r²SCAN gives orthorhombic AsPSiZn in #24 a pressure coefficient of the highest-frequency mode of 7.6 cm-1/GPa, a Grueneisen coefficient of the highest-lying vibrational mode of 1.38, a minimum mode Grüneisen parameter for frequencies at or above 50 cm-1 of -0.8 and a volumetric elastic modulus of 85 GPa.

r2SCAN+rVV10 gives orthorhombic Cl$_{3}$Dy in #63 a pressure coefficient of the highest-frequency mode of 4.0 cm-1/GPa, a Grueneisen coefficient of the highest-lying vibrational mode of 0.35, a minimum mode Grüneisen parameter for frequencies at or above 50 cm-1 of 0.21 and a volumetric elastic modulus of 25 GPa.

r²SCAN gives chalcopyrite As$_{2}$MgSi in #122 a pressure coefficient of the highest-frequency mode of 6.7 cm-1/GPa, a Grueneisen coefficient of the highest-lying vibrational mode of 1.11, a minimum mode Grüneisen parameter for frequencies at or above 50 cm-1 of -1.4 and a volumetric elastic modulus of 65 GPa.

r2SCAN+U gives rhombohedral F$_{6}$MnNi in #148 a pressure coefficient of the highest-frequency mode of 2.9 cm-1/GPa, a Grueneisen coefficient of the highest-lying vibrational mode of 0.17, a minimum mode Grüneisen parameter for frequencies at or above 50 cm-1 of 0.11 and a volumetric elastic modulus of 36 GPa.

r²SCAN gives Dy2Pd2Cd in P4/mbm a pressure coefficient of the highest-frequency mode of 4.0 cm-1/GPa, a Grueneisen coefficient of the highest-lying vibrational mode of 2.30, a minimum mode Grüneisen parameter for frequencies at or above 50 cm-1 of 1.3 and a volumetric elastic modulus of 90 GPa.

r2SCAN+rVV10 predicts that tetradymite (Bi$_{2}$STe$_{2}$) in #166 has a pressure coefficient of the highest-frequency mode of -0.2 cm-1/GPa, a Grueneisen coefficient of the highest-lying vibrational mode of -0.03, a minimum mode Grüneisen parameter for frequencies at or above 50 cm-1 of -0.03 and a volumetric elastic modulus of 28 GPa.

r²SCAN predicts that trigonal HfO$_{6}$SrTe in #163 has a pressure coefficient of the highest-frequency mode of 4.8 cm-1/GPa, a Grueneisen coefficient of the highest-lying vibrational mode of 0.58, a minimum mode Grüneisen parameter for frequencies at or above 50 cm-1 of -1.5 and a volumetric elastic modulus of 84 GPa.

r²SCAN gives β-Al$_{2}$O$_{5}$Ti in #63 a pressure coefficient of the highest-frequency mode of 5.0 cm-1/GPa, a Grueneisen coefficient of the highest-lying vibrational mode of 1.13, a minimum mode Grüneisen parameter for frequencies at or above 50 cm-1 of -1.48 and a volumetric elastic modulus of 200 GPa.

r²SCAN gives monoclinic BaHf$_{2}$O$_{5}$ in #12 a pressure coefficient of the highest-frequency mode of 7.7 cm-1/GPa, a Grueneisen coefficient of the highest-lying vibrational mode of 1.21, a minimum mode Grüneisen parameter for frequencies at or above 50 cm-1 of -1.5 and a volumetric elastic modulus of 126 GPa.

r2SCAN+rVV10 gives I-Cu$_{2}$S$_{4}$W a pressure coefficient of the highest-frequency mode of 2.6 cm-1/GPa, a Grueneisen coefficient of the highest-lying vibrational mode of 0.14, a minimum mode Grüneisen parameter for frequencies at or above 50 cm-1 of -0.2 and a volumetric elastic modulus of 25 GPa.

r²SCAN predicts that orthorhombic CNb$_{3}$Si in #63 has a pressure coefficient of the highest-frequency mode of 3.9 cm-1/GPa, a Grueneisen coefficient of the highest-lying vibrational mode of 1.31, a minimum mode Grüneisen parameter for frequencies at or above 50 cm-1 of 0.98 and a volumetric elastic modulus of 228 GPa.

r²SCAN predicts that tetragonal FGd$_{4}$Na$_{5}$O$_{16}$Si$_{4}$ in #82 has a pressure coefficient of the highest-frequency mode of 6.5 cm-1/GPa, a Grueneisen coefficient of the highest-lying vibrational mode of 0.74, a minimum mode Grüneisen parameter for frequencies at or above 50 cm-1 of -0.3 and a volumetric elastic modulus of 111 GPa.

r²SCAN gives cubic Mg$_{3}$P$_{2}$ in #206 a pressure coefficient of the highest-frequency mode of 8.5 cm-1/GPa, a Grueneisen coefficient of the highest-lying vibrational mode of 1.36, a minimum mode Grüneisen parameter for frequencies at or above 50 cm-1 of -1.1 and a volumetric elastic modulus of 62 GPa.

r²SCAN predicts that monoclinic CaO$_{4}$Zn$_{3}$ in #8 has a pressure coefficient of the highest-frequency mode of 4.3 cm-1/GPa, a Grueneisen coefficient of the highest-lying vibrational mode of 0.96, a minimum mode Grüneisen parameter for frequencies at or above 50 cm-1 of -2.5 and a volumetric elastic modulus of 123 GPa.

r²SCAN gives GdCuO2 in P63/mmc a pressure coefficient of the highest-frequency mode of 6.9 cm-1/GPa, a Grueneisen coefficient of the highest-lying vibrational mode of 1.14, a minimum mode Grüneisen parameter for frequencies at or above 50 cm-1 of -0.5 and a volumetric elastic modulus of 120 GPa.

r²SCAN gives Ni3Sn-type InTi$_{3}$ a pressure coefficient of the highest-frequency mode of 2.7 cm-1/GPa, a Grueneisen coefficient of the highest-lying vibrational mode of 1.16, a minimum mode Grüneisen parameter for frequencies at or above 50 cm-1 of 0.8 and a volumetric elastic modulus of 116 GPa.

r2SCAN+U predicts that K2NiF4-type La$_{2}$NiO$_{4}$ has a pressure coefficient of the highest-frequency mode of 8.3 cm-1/GPa, a Grueneisen coefficient of the highest-lying vibrational mode of 1.97, a minimum mode Grüneisen parameter for frequencies at or above 50 cm-1 of 0.89 and a volumetric elastic modulus of 159 GPa.

r2SCAN+rVV10 predicts that cubic SeTe$_{3}$Zn$_{4}$ in #215 has a pressure coefficient of the highest-frequency mode of 7.5 cm-1/GPa, a Grueneisen coefficient of the highest-lying vibrational mode of 2.16, a minimum mode Grüneisen parameter for frequencies at or above 50 cm-1 of -1.5 and a volumetric elastic modulus of 55 GPa.

r2SCAN+rVV10 predicts that monoclinic S$_{3}$SbSc in #11 has a pressure coefficient of the highest-frequency mode of 3.7 cm-1/GPa, a Grueneisen coefficient of the highest-lying vibrational mode of 0.35, a minimum mode Grüneisen parameter for frequencies at or above 50 cm-1 of 0.0 and a volumetric elastic modulus of 32 GPa.

r²SCAN predicts that Sr2Cu(PO4)2 in C2/m has a pressure coefficient of the highest-frequency mode of 6.2 cm-1/GPa, a Grueneisen coefficient of the highest-lying vibrational mode of 0.39, a minimum mode Grüneisen parameter for frequencies at or above 50 cm-1 of -0.2 and a volumetric elastic modulus of 72 GPa.

r²SCAN predicts that LaCuO3 in Pm-3m has a pressure coefficient of the highest-frequency mode of 6.8 cm-1/GPa, a Grueneisen coefficient of the highest-lying vibrational mode of 2.10, a minimum mode Grüneisen parameter for frequencies at or above 50 cm-1 of 1.09 and a volumetric elastic modulus of 194 GPa.

r²SCAN gives ZrNbP in Pnma a pressure coefficient of the highest-frequency mode of 3.8 cm-1/GPa, a Grueneisen coefficient of the highest-lying vibrational mode of 1.77, a minimum mode Grüneisen parameter for frequencies at or above 50 cm-1 of 1.2 and a volumetric elastic modulus of 180 GPa.

r²SCAN gives monoclinic Ga$_{2}$S$_{3}$ in #9 a pressure coefficient of the highest-frequency mode of 3.2 cm-1/GPa, a Grueneisen coefficient of the highest-lying vibrational mode of 0.29, a minimum mode Grüneisen parameter for frequencies at or above 50 cm-1 of -0.1 and a volumetric elastic modulus of 36 GPa. Measurements on it find a bulk modulus of 47 GPa (powder, high-pressure X-ray diffraction).

r²SCAN gives orthorhombic CrSb$_{2}$ in #58 a pressure coefficient of the highest-frequency mode of 7.1 cm-1/GPa, a Grueneisen coefficient of the highest-lying vibrational mode of 1.80, a minimum mode Grüneisen parameter for frequencies at or above 50 cm-1 of 0.6 and a volumetric elastic modulus of 67 GPa. When CrSb2 (I4/mcm) is measured, the bulk modulus is 77 GPa (synchrotron powder XRD in a diamond anvil cell).

r²SCAN gives monoclinic BaF$_{10}$Zr$_{2}$ in #15 a pressure coefficient of the highest-frequency mode of 5.0 cm-1/GPa, a Grueneisen coefficient of the highest-lying vibrational mode of 0.32, a minimum mode Grüneisen parameter for frequencies at or above 50 cm-1 of -1.1 and a volumetric elastic modulus of 39 GPa.

r²SCAN gives tetragonal B$_{2}$BaIr$_{2}$ in #139 a pressure coefficient of the highest-frequency mode of 4.1 cm-1/GPa, a Grueneisen coefficient of the highest-lying vibrational mode of 0.69, a minimum mode Grüneisen parameter for frequencies at or above 50 cm-1 of 0.69 and a volumetric elastic modulus of 98 GPa.

r²SCAN gives orthorhombic Al$_{3}$Pd$_{5}$ in #55 a pressure coefficient of the highest-frequency mode of 3.2 cm-1/GPa, a Grueneisen coefficient of the highest-lying vibrational mode of 1.67, a minimum mode Grüneisen parameter for frequencies at or above 50 cm-1 of 1.6 and a volumetric elastic modulus of 174 GPa.

r2SCAN+U gives Ba7Ca2Mn5O20 in R-3m a pressure coefficient of the highest-frequency mode of 3.9 cm-1/GPa, a Grueneisen coefficient of the highest-lying vibrational mode of 0.42, a minimum mode Grüneisen parameter for frequencies at or above 50 cm-1 of 0.24 and a volumetric elastic modulus of 95 GPa.

r²SCAN predicts that La3NS3 in Pnma has a pressure coefficient of the highest-frequency mode of -4.6 cm-1/GPa, a Grueneisen coefficient of the highest-lying vibrational mode of -0.46 and a volumetric elastic modulus of 50 GPa.

r²SCAN gives wurtz-stannite CdLi$_{2}$S$_{4}$Si a pressure coefficient of the highest-frequency mode of 7.1 cm-1/GPa, a Grueneisen coefficient of the highest-lying vibrational mode of 0.57, a minimum mode Grüneisen parameter for frequencies at or above 50 cm-1 of -1.1 and a volumetric elastic modulus of 44 GPa.

r²SCAN predicts that orthorhombic Gd$_{2}$HfO$_{5}$ in #62 has a pressure coefficient of the highest-frequency mode of 3.2 cm-1/GPa, a Grueneisen coefficient of the highest-lying vibrational mode of 0.56, a minimum mode Grüneisen parameter for frequencies at or above 50 cm-1 of -1.4 and a volumetric elastic modulus of 129 GPa.

r²SCAN gives orthorhombic B$_{6}$Ti$_{5}$ in #65 a pressure coefficient of the highest-frequency mode of 4.8 cm-1/GPa, a Grueneisen coefficient of the highest-lying vibrational mode of 1.30, a minimum mode Grüneisen parameter for frequencies at or above 50 cm-1 of 0.83 and a volumetric elastic modulus of 225 GPa.